First-principles data

crystal, symmetry, case, theory, remark, result, experiment
PbGe, F-43m, -, LDA, without LO-TO splitting, top optical phonon 184 cm⁻¹, -
ilmenite-type MnNiO3, R-3, -1.6% biaxial strain in the (11-20) plane, PBEsol, -, strain normal to the (11-20) plane 1.314 %, -
SrAl2TiO6, R32, -, PBE+U, -, calculated band gap 1.91 eV, -
YScAl4N6, Cm, "+1.5% biaxial strain in the (001) plane, other dimensions held", r²SCAN, -, mean electron mass 0.46 electron masses, -
Ga5AlN6, Cm, -1.5% biaxial strain in the (001) plane, GFN1-xTB (tight binding), -, volume 12.6 Å³ per atom, -
CaMg2PBi, P3m1, "+3.6% biaxial strain in the (11-20) plane, other dimensions held", WC, -, calculated band gap 0.26 eV, -
CaNi4O8, R-3m, -, PBEsol, -, volume 11.7 Å³ per atom, -
Mg4ZrTiO8, C2/m, "+4.5% uniaxial strain along [001], other dimensions held", rigid-ion Morse (force field), -, "energy relative to the unstrained cell 20.38 meV/atom; uniaxial stress, positive in tension 11.97 GPa", -
theophrastite (H2NiO2), -, +0.75% biaxial strain in the (0001) plane, rev-vdW-DF2, -, volume 7.7 Å³ per atom, "unstrained H2NiO2 (P-3m1): volume = 7.80 Å³/atom (293 K, diffraction)"
WZ AlAs, -, -, PBEsol+D3(BJ), -, calculated band gap 1.75 eV, AlAs (F-43m): band gap = 2.17 eV (298 K)
CoRuAl2, P4/mmm, -, PBEsol, -, lowest optical phonon at the zone centre (negative if imaginary) 182.5 cm⁻¹, -
Cd2PbP2, P-4m2, -, PET-MAD-S 1.6 (machine-learned potential), -, bulk modulus 61 GPa, -
CuSnO3, R32, at 5 GPa, PBEsol, -, volume 10.9 Å³ per atom, -
Au2BiSbSe4, Cc, -, r2SCAN+rVV10, -, mean electron mass 0.36 electron masses, -
CoCu2Al, Immm, -, EAM (force field), without LO-TO splitting, top optical phonon 325 cm⁻¹, -
PbZn2PSb, P4mm, at 3 GPa, LDA, -, density of states within about 0.2 eV of the Fermi level 0.381 states/eV per atom, -
SnI4, P-43m, -, rev-vdW-DF2, -, volume 45.8 Å³ per atom, SnI4 (Pa-3): volume = 46.07 Å³/atom (diffraction)
As2Se3, -, "2D form, +1.6% uniaxial strain along a shortest lattice vector, other dimensions held", PBEsol, -, electron affinity 3.78 eV, -
2H-WTe2, P63/mmc, -, LDA, -, volume 24.1 Å³ per atom, -
rutile SnO2, P42/mnm, +2% biaxial strain in the (001) plane, PET-MAD-S 1.6 (machine-learned potential), without LO-TO splitting, top optical phonon 725 cm⁻¹, "unstrained SnO2 (rutile, P42/mnm): highest zone-centre phonon = 776 cm⁻¹ (single crystal, B2g, Raman)"
ordered Mg0.5Hg0.5S, R3m, "+3% biaxial strain in the (0001) plane, other dimensions held", LDA, -, calculated smallest direct gap 0.581 eV, -
Mo3VS8, Imm2, +0.5% uniaxial strain along [001], PBE+D3(BJ), -, longest distance from S to its first shell of neighbours 2.402 Å; mean transverse strain -0.088 %, -
HfWB2, Amm2, -, PBE, -, density of states within about 0.2 eV of the Fermi level 0.169 states/eV per atom; mean Fermi velocity 4.998 10⁵ m/s, -
HfWMo2N4, P2/m, -, SCAN, -, density of states within about 0.2 eV of the Fermi level 0.433 states/eV per atom, -
ordered Nb0.4Ta0.6C, R3m, -, PBEsol, -, density 9.996 g/cm³; mean distance to the nearest neighbour 2.098 Å; lattice constant a 3.612 Å; lattice constant c 34.79 Å; mean distance from the Ta site to its 4 nearest neighbours 2.103 Å, -
SnSi3, P3m1, -, PET-OMat-S (machine-learned potential), -, volume 23.7 Å³ per atom, -
ZrTiO4, I-4m2, -1% biaxial strain in the (001) plane, PBEsol, -, volume 12.7 Å³ per atom, -
Pt3PdGe2Si2, Pm, -0.8% uniaxial strain along [100], r²SCAN, -, "density of states within about 0.2 eV of the Fermi level 0.235 states/eV per atom; energy relative to the unstrained cell 0.511 meV/atom; uniaxial stress, positive in tension -1.369 GPa", -
ZrTi2Nb2N5, R3m, -, r²SCAN, -, energy of formation -1.63 eV per atom, -
HfSi4C5, I-4, -, PBEsol, -, energy of formation -0.14 eV per atom, -
LiScAs2O7, C2, -, MACE-MPA-0 (machine-learned potential), -, volume 13.0 Å³ per atom, -
ScGaAl2O6, R32, R32 order with 75% unlike pairs, SevenNet-l3i5 (machine-learned potential), -, volume 9.9 Å³ per atom, -